Calculated properties

Calculations on carrollite (CuCo<sub>2</sub>S<sub>4</sub>) with MS2 yield a DOS within ~0.4 eV of E<sub>F</sub> of 0.410 states/eV per atom.
Calculations on cubic BaPtGe in P2<sub>1</sub>3, no. 198 with PBE yield a DOS within ~0.4 eV of E<sub>F</sub> of 0.289 states/eV per atom.
With PBEsol, we obtain for cubic Sr<sub>2</sub>HfGeO<sub>6</sub> in Fm-3m, no. 225 a volume of 12.2 Å^3/atom.
With PBEsol, we obtain for CoCuRh4O8 in F-43m a ρ<sub>calc</sub> of 7.274 g/cm³, an average nearest-neighbor distance of 1.982 Å, an a-axis lattice constant of 8.456 Å, an average bond length from Cu to its 4 closest atoms of 1.992 Å and an average bond length from Co to its 4 closest atoms of 1.937 Å.
Calculations on the (001) surface of B1 ScN (13.4 Å film) with PBEsol yield a γ<sub>surf</sub> of 1.35 J m-2.
Calculations on monoclinic La<sub>3</sub>Al<sub>11</sub> in C2/m, no. 12 with rev-vdW-DF2 yield a DOS within ~0.4 eV of E<sub>F</sub> of 0.350 states/eV per atom.
Calculations on γ′-AlCo<sub>3</sub> with EAM (force field) yield a volume of 12.4 Å^3/atom.
Calculations on the (010) surface of orthorhombic VW<sub>3</sub> in Cmmm, no. 65 (11.1 Å film) with PBEsol yield a work function φ of 4.88 eV.
Calculations on tetragonal ordered Ta<sub>2.5</sub>Nb<sub>0.5</sub>Sb in P-4m2, no. 115 with PBE yield a DOS within ~0.4 eV of E<sub>F</sub> of 0.493 states/eV per atom and an alloy formation enthalpy from the Pm-3n parent compounds Nb<sub>3</sub>Sb and Ta<sub>3</sub>Sb of -0.070 meV atom⁻¹.
With PBEsol, we obtain for tetragonal ZrTiPd<sub>2</sub>Sn<sub>2</sub> in P-4m2, no. 115 a volume of 20.1 Å^3/atom.
Calculations on InAlSe3 in R32 with MACE-MPA-0 (machine-learned potential) yield a G<sub>VRH</sub> of 18.62 GPa, a polycrystalline Young's modulus (Hill) of 50.74 GPa, a C<sub>11</sub> of 93.43 GPa, a C<sub>12</sub> of 58.32 GPa, a C<sub>13</sub> of 38.41 GPa and a C<sub>33</sub> of 97.11 GPa.
With PBE, we obtain for P substituting for Si (site 4 of 7) in Ge5Si7 in P3m1 (1 in 21) (remark: doubtful) a total spin moment m<sub>s</sub> of the cell of 0.427 μB and a largest local magnetic moment (spin contribution) of 0.022 μB.
With LDA, we obtain for YTaCl8 in P2 a ΔH<sub>f</sub> of -1.87 eV atom⁻¹.
Calculations on the (11-20) surface of 3R-CaSi<sub>2</sub> in R-3m, no. 166 (7.6 Å film) with vdW-DF yield a work function φ of 3.52 eV.
Calculations on the (100) surface of orthorhombic ordered ZnSe<sub>0.2</sub>Te<sub>0.8</sub> in Imm2, no. 44 (4.2 Å film) with PBEsol yield an IP of 5.45 eV.
Calculations on C substituting for N (site 1 of 3) in Ga5AlN6 in P31m (16.7% C) with PBE (remark: doubtful) yield a total spin moment m<sub>s</sub> of the cell of 0.142 μB and a largest local magnetic moment (spin contribution) of 0.033 μB.
With SevenNet-l3i5 (machine-learned potential), we obtain for a neutral Mo vacancy (site 1 of 2) in WMo2VS8 in Cm (24-atom cell, from the pure elements) (remark: doubtful: it includes the strain energy of another functional's geometry) an E<sub>f</sub> of 4.81 eV.
Calculations on the (001) surface of beta-MnB (8.1 Å film) with LDA yield a net spin moment of 0.69 μB per atom.
With PBE, we obtain for the (11-20) surface of trigonal AlWRu in P3m1, no. 156 (5.7 Å film) a DOS within ~0.2 eV of E<sub>F</sub> of 0.817 states/eV per atom.
With HSE06, we obtain for a neutral Te-on-Se antisite (6-fold site) in a sheet of Sc4Se3Te3 (20-atom cell) a CBM depth below vacuum of 4.50 eV.
With vdW-DF-C09, we obtain for a sheet of ReAg2Cl6 in R-3 (2 layers) a net spin moment of 0.33 μB per atom.
With PBEsol, we obtain for the (001) surface of monoclinic ordered MnSi<sub>0.5</sub>Ge<sub>0.5</sub> in P2<sub>1</sub>, no. 4 (13.8 Å film) a net spin moment of 0.73 μB per atom.
Calculations on the (001) surface of MoFe2B4 in Immm (6.3 Å film) with LDA yield a net spin moment of 0.39 μB per atom.
Calculations on rhombohedral Zr<sub>2</sub>N<sub>2</sub>ClBr in R3m, no. 160 with SCAN yield a hole effective mass (harmonic mean over directions) of 0.991 m0.
With HSE06@PBE, we obtain for the (110) surface of monoclinic GaAlO<sub>3</sub> in C2/m, no. 12 (5.8 Å film) a CBM depth below vacuum of 3.63 eV.
Calculations on orthorhombic InCl in Cmcm, no. 63 with r²SCAN yield a theoretical minimum direct band gap of 1.530 eV.
When MgO (Fm-3m) is measured, the mean surface energy is 1 J/m² (298 K). Calculations on the (110) surface of MgO in F-43m (8.2 Å film) with AM05 (remark: doubtful: it includes the strain energy of another functional's geometry) yield a γ<sub>surf</sub> of 1.42 J m-2.
Calculations on the (110) surface of cubic Ni<sub>2</sub>AgSn in Fm-3m, no. 225 (6.5 Å film) with PBEsol yield a work function φ of 4.78 eV.
With PBE+SOC, we obtain for cubic Au in Im-3m, no. 229 (remark: doubtful) a DOS within ~0.2 eV of E<sub>F</sub> of 0.293 states/eV per atom.
With PBE, we obtain for the (11-20) surface of rhombohedral B<sub>4</sub>N<sub>2</sub>AsP in R3m, no. 160 (7.4 Å film) a work function φ of 4.61 eV.
As measured, bulk Ta2O5 (Amm2) has a band gap of 4.0 eV (powder, diffuse reflectance). Calculations on the (010) surface of Ta2O5 in Cmmm (13.0 Å film) with PBE yield a theoretical minimum direct band gap of 2.154 eV.
Calculations on a neutral Ga vacancy defect (3-fold site) in orthorhombic Ga<sub>3</sub>AsN<sub>2</sub> in Cmc2<sub>1</sub>, no. 36 (36-atom cell, from the pure elements) with SevenNet-l3i5 (machine-learned potential) yield an E<sub>f</sub> of 1.23 eV.